Calculated properties

According to r2SCAN, cubic Rb3BiO3 (space group P213, no. 198) (remark: without LO-TO splitting) has a highest phonon wavenumber at q = 0 (without LO–TO splitting) of 600 1/cm.
At the r2SCAN level, triclinic Sc4Hf3O12 (space group P-1, no. 2) (remark: without LO-TO splitting) shows a highest phonon wavenumber at q = 0 (without LO–TO splitting) of 763 1/cm.
According to r2SCAN, monoclinic Mg2MnTaN4 (space group P2/m, no. 10) (remark: has imaginary modes; without LO-TO splitting) has a highest phonon wavenumber at q = 0 (without LO–TO splitting) of 717 1/cm.
At the r2SCAN+rVV10 level, CaZrSe3 (space group P63/mmc) (remark: has imaginary modes; without LO-TO splitting) shows a highest phonon wavenumber at q = 0 (without LO–TO splitting) of 312 1/cm.
According to r2SCAN+rVV10, rhombohedral ordered CdTe0.25S0.75 (space group R3m, no. 160) (remark: without LO-TO splitting) has a highest phonon wavenumber at q = 0 (without LO–TO splitting) of 294 1/cm.
According to r2SCAN, Cu2MnGeS4 (space group I-42m) (remark: without LO-TO splitting) has a highest phonon wavenumber at q = 0 (without LO–TO splitting) of 368 1/cm. Experiment gives Cu2MnGeS4 (Pmn21) a highest zone-centre phonon of 408 cm⁻¹ (Raman).
At the r2SCAN+rVV10 level, tetragonal Al2SiTe (space group I-42d, no. 122) (remark: without LO-TO splitting) shows a highest phonon wavenumber at q = 0 (without LO–TO splitting) of 473 1/cm.
According to r2SCAN+rVV10, TlGeS2 (space group Pnma) (remark: without LO-TO splitting) has a highest phonon wavenumber at q = 0 (without LO–TO splitting) of 423 1/cm.